{"compound": "Cd7ZnS7Se", "space_group": "R3m", "method": "Stillinger-Weber (force field)", "elastic stiffness coefficient c44 [GPa]": 37.73, "ν_H": 0.233, "longitudinal wave velocity of the polycrystalline aggregate [km s⁻¹]": 4.902, "aggregate shear-wave velocity V_S [km s⁻¹]": 2.891, "Debye characteristic temperature from elastic data [K]": 328.0}
{"compound": "RbCdInI4Br2", "space_group": "C2", "system": "+1.5% biaxial strain in the (001) plane", "method": "PET-MAD-S 1.6 (machine-learned potential)", "energy difference ΔE with respect to the unstrained lattice [meV atom⁻¹]": 1.566, "average in-plane normal stress (+ tensile, − compressive) [GPa]": 0.396}
{"compound": "Al6N5As", "space_group": "#146", "method": "HSE06", "elastic stiffness coefficient c33 [GPa]": 314.2, "elastic stiffness coefficient c44 [GPa]": 86.89, "ν_H": 0.257, "empirically predicted hardness H_V [GPa]": 14.90, "longitudinal wave velocity of the polycrystalline aggregate [km s⁻¹]": 9.211, "aggregate shear-wave velocity V_S [km s⁻¹]": 5.266}
{"compound": "Ni5Fe", "space_group": "#123", "method": "HSE06", "calculated band gap [eV]": 0.00}
{"compound": "CoIr2W", "space_group": "#139", "method": "HSE06", "formation energy from the elements [eV/atom]": -0.35}
{"compound": "Pt16BiP", "space_group": "C2/m", "method": "PBEsol", "average of the 12 shortest interatomic distances from the P site [angstrom]": 2.783}
{"compound": "potassium oxopentachloromolybdate(V)", "space_group": "#107", "system": "-1% uniaxial strain along [100]", "method": "r2SCAN", "atomic volume [Å³/atom]": 25.5, "experiment": "unstrained K2MoOCl5 (Pnma): volume 25.21 Å³/atom (diffraction)"}
{"compound": "Bi2SO5", "space_group": "#1", "method": "SevenNet-l3i5 (machine-learned potential)", "formation energy from the elements [eV/atom]": -1.24}